DFT results

r²SCAN+rVV10 run on KClO4 (Pnma) finished: density = 2.68 g/cm³, energy above competing phases = 5 meV/atom, cohesive energy = 3.07 eV/atom; vs experiment: density 2.52 g/cm³ (orthorhombic)
HSE06 run on B2 Cd1 O4 (C2) finished: magnetic moment = 0.00 μB per atom
r²SCAN+rVV10 run on Ti2WO7 (P21/m) finished: formation energy = -2.91 eV per atom
r2SCAN run on FeNiB2 (iron nickel boride) (Pmc2_1) finished: formation energy = -0.24 eV per atom
a learned potential, on a structure that the potential relaxed and DFT didn't run on NbMo2C2 (Pbcn) finished: volume by a learned potential, on a structure that it relaxed and DFT didn't = 11.84 Å³ per atom, formation energy by a learned potential, on a structure that it relaxed and DFT didn't = -0.328 eV per atom, energy above rivals by a learned potential, on a structure that it relaxed and DFT didn't = 36 meV per atom
r²SCAN+U run on Cl2 Mn1 O8 (R-3) finished: formation energy = -0.43 eV per atom
PBE run on Li2PdPb intermetallic (F-43m) finished: volume = 17.4 Å³ per atom
PBE run on BaNb2O6 (barium niobium oxide) (P2_1/c) finished: computed least direct gap = 3.30 eV; vs experiment: BaNb2O6 (C2221): band gap 3.84 eV (powder, diffuse reflectance)
r2SCAN run on Ti3Ge (titanium germanide) (Pm-3m) finished: density = 5.62 g/cm³, energy above competing phases = 86 meV/atom, cohesive energy = 4.90 eV/atom, states at Fermi level = 0.84 per eV per atom
PBE run on ordered CuSe0.5S1.5 (R-3) finished: formation energy = -0.08 eV per atom
r2SCAN run on Hf2CuAl3 (R-3m) finished: formation energy = -0.50 eV per atom
r2SCAN run on LiAlSe2 (lithium aluminum selenide) (I-42d) finished: density = 3.44 g/cm³, energy above competing phases = -101 meV/atom, cohesive energy = 3.82 eV/atom
r2SCAN run on Sc2MoB6 (R-3m) finished: density = 4.97 g/cm³, cohesive energy = 6.53 eV/atom, states at Fermi level = 0.073 per eV per atom
r²SCAN+U run on KMnCl3 (potassium manganese chloride) (Imma) finished: volume = 31.8 Å³ per atom
r2SCAN run on La3Al intermetallic (R-3m) (remark: the magnetic order is undecided) finished: magnetic moment = 0.16 μB per atom
r²SCAN+U run on CaNi2O4 (calcium nickel oxide) (P2_1/m) finished: largest atomic moment = 1.65 μB, magnetisation = 0.00 T, lead of parallel spins over the best other order = -2.6 meV per magnetic atom
HSE06 run on cubic CsSnCl3 (Pm-3m) finished: computed least direct gap = 1.30 eV, computed band gap with spin-orbit coupling = 0.94 eV; vs experiment: optical gap 2.83 eV (at room temperature, by diffuse reflectance, on a powder), band gap 2.83 eV (cubic perovskite, powder, 300 K, UV-visible diffuse reflectance)
r²SCAN+rVV10 run on MgMn2P2 (magnesium manganese phosphide) (P2_1/m) finished: formation energy = -0.58 eV per atom
r2SCAN run on Cu3PdO4 (P2/m) finished: computed band gap = 0.00 eV
HSEsol run on CsPbBr3 (cesium lead bromide) (Cmcm) finished: computed least direct gap = 3.49 eV, density = 4.72 g/cm³, energy above competing phases = 29 meV/atom; vs experiment: CsPbBr3 (orthorhombic, Pnma): density 4.86 g/cm³
r2SCAN run on Ra2AcTaO6 (radium actinium tantalum oxide) (I4/m) finished: computed band gap = 4.02 eV
r²SCANh run on C2 Cu1 Fe1 O6 (P-1) finished: density = 4.19 g/cm³
r²SCAN+rVV10 run on KSi2O4(OH) (P212121) finished: magnetic moment = 0.00 μB per atom
PBE run on Y2PdSi3 (yttrium palladium silicide) (P6/mmm) finished: volume = 19.6 Å³ per atom